Within r²SCAN, CuPdS2 in No. 53 is found to have an E_form of -0.3 eV atom⁻¹. The (100) facet of PH4Br (phosphonium bromide) in No. 129 was studied in r2SCAN+rVV10, where its E_surf equals 0.2 J m-2. VPt8 in I4/mmm (compare: elements) was studied in LDA, where its volume in the local-density approximation equals 14.44 Å³ per atom, its LDA-calculated formation enthalpy ΔHf at 0 K equals -0.288 eV atom⁻¹ and its highest LDA on-site magnetic moment equals 0.00 Bohr magnetons. CaRh in No. 63 (element: Rh) was studied in r²SCAN, where its average screening contribution to the Rh 3d5/2 shift equals 0.23 eV. Within r²SCAN, D022 TiAl3 in I4/mmm is found to have a total magnetic moment per atom of 0.0 μB per atom. Within r²SCAN, the (110) facet of YZr2N3 in No. 139 is found to have a vacuum work function of 1.8 eV. The (102) facet of chalcopyrite-type CuPN2 was studied in r²SCAN, where its E_surf equals 1.6 J m-2. The (001) surface of CuCrZrSe4 in Imma was studied in r²SCAN, where its E_surf equals 0.5 J m-2. Fe6Ga2Al in No. 12 (double counting: fixed, bands: r2scan, kelvin: 600) was studied in r2SCAN+DMFT at 600 K with a fixed double counting, paramagnetic, where its Eg (DMFT, paramagnetic) equals 0.0 eV, its maximum single-axis long-lived local moment of the paramagnetic phase from DMFT equals 1.88 Bohr magnetons and its maximum root-mean-square z component of the instantaneous local moment in DMFT equals 2.36 Bohr magnetons. K3Cu3As2 in No. 166 was studied in r2SCAN+rVV10, where its shear elastic modulus equals 14 GPa and its Young's modulus equals 37 GPa. GdMg5Sb4 in P-3m1 was studied in r²SCAN, where its E_form equals -0.6 eV atom⁻¹. Within r²SCAN, jadeite (NaAlSi2O6) is found to have a calculated band-gap energy of 6.3 eV. Ag2I3Br in No. 2 was studied in rev-vdW-DF2, where its E_form equals -0.2 eV atom⁻¹. The (021) surface of Na3BiO4 in P2/c was studied in r²SCAN, where its E_surf equals 0.8 J m-2. HgZn3Te4 in No. 31 was studied in r²SCAN, where its volumetric mass density equals 6.25 g/cm3, its signed distance to the hull of all other phases (positive above) equals 10 meV/atom and its cohesive energy equals 2.21 eV atom⁻¹. Al2CS in No. 166 was studied in DD-r2SCANH, where its calculated band-gap energy equals 4.0 eV. The (0001) surface of Ti4AlC3 in P63/mmc was studied in r²SCAN, where its E_surf equals 2.1 J m-2. Fe3Sn in No. 221 was studied in r²SCAN, where its E_form equals 0.1 eV atom⁻¹. Li6Nb2O7 in No. 2 was studied in r²SCAN, where its calculated band-gap energy equals 0.4 eV. Within a learned potential, quasi-harmonic to first order, on a structure that the potential relaxed and DFT didn't, BaAg2O2 in I41/amd is found to have a mean linear thermal expansivity at 300 K calculated with a machine-learned force field (MLFF) of 15.1 ppm/K, an average Grüneisen parameter at 300 K from a machine-learning potential of 1.37, a thermal pressure coefficient at 300 K from a machine-learning potential of 2.79 MPa/K, an αa(300 K) from a machine-learned interatomic potential of 28.8 ppm/K, a linear thermal expansion coefficient along the b axis at 300 K from a machine-learned potential of 28.8 ppm/K and a coefficient of linear thermal expansion parallel to c at 300 K (machine learning force field) of -12.3 ppm/K. Within G0W0 with the Wannier-Mott model (from r2SCAN), AgAlGeSe4 in No. 82 (remark: estimated for the indirect exciton, with the direct one at 2.74 eV, and with the binding by the Wannier-Mott model) is found to have a calculated G0W0+BSE optical gap of 2.58 eV. In experiments on AgAlGeSe4 (phase not stated), the optical gap is 2.02 eV (298 K). delafossite copper tantalum nitride was studied in HSE06, where its calculated minimum vertical gap between the valence and conduction bands equals 1.75 eV and its calculated Eg (with SOC) equals 1.45 eV. In experiments on it, the band gap is 1.5 eV (delafossite, powder, diffuse reflectance). Within r²SCAN, the (111) facet of half-Heusler yttrium platinum antimonide (remark: may be polar) is found to have an E_surf of 1.5 J m-2. Within r²SCAN, LaRhGe2 in No. 63 is found to have a B0 of 107 GPa. Within r²SCAN, Ag2AsSe3 in No. 2 is found to have a shear elastic modulus of 9 GPa and a Young's modulus of 25 GPa. Within r²SCAN, HfNbC2 in No. 166 is found to have a V/N of 12 Å³ per atom. wolframite-type indium vanadate in No. 13 was studied in r²SCAN, where its total magnetic moment per atom equals 0.0 μB per atom. Within r²SCAN, A15 Mo3Ge is found to have a total magnetic moment per atom of 0.0 μB per atom. Within r2SCAN+rVV10, the (001) facet of SrICl in No. 62 is found to have an E_surf of 0.1 J m-2. Within r²SCAN, Ta2NbC2 in No. 15 is found to have a total magnetic moment per atom of 0.0 μB per atom. CaLaCuFeO6 in Pc was studied in r²SCAN, where its B0 equals 170 GPa. Within HSEsol, Rb3AuSn4 in No. 59 is found to have a total magnetic moment per atom of 0.0 μB per atom.